compound & symmetry & functional & remark & magnetization M [μ_B/atom] & observed \\
\hline
Ni1 P4 W2 & R-3m & r²SCAN & - & 0.00 & - \\
Al3 O6 Pb2 & C2/c & r²SCAN & - & 0.00 & - \\
Li2CaMg4Al2N6 & P-1 & r²SCAN & - & 0.00 & - \\
ordered Ge0.2Si0.8C & P63mc & r2SCAN+rVV10 & - & 0.00 & - \\
Al2 Mn1 Ni1 & P4/mmm & r²SCAN & - & 0.71 & Ni0.5Mn0.5Al (alloy, Pm-3m): saturation moment per atom = 0.385 μB (4 K, vibrating sample magnetometry) \\
La4 Sb3 & I-43d & r2SCAN+rVV10 & - & 0.00 & - \\
Cu1 Li1 O16 P6 & P1 & r2SCAN+rVV10 & - & 0.00 & - \\
B1 N1 Nd1 Ni1 & P4/nmm & r2SCAN+rVV10 & 4f moments left out & 0.00 & - \\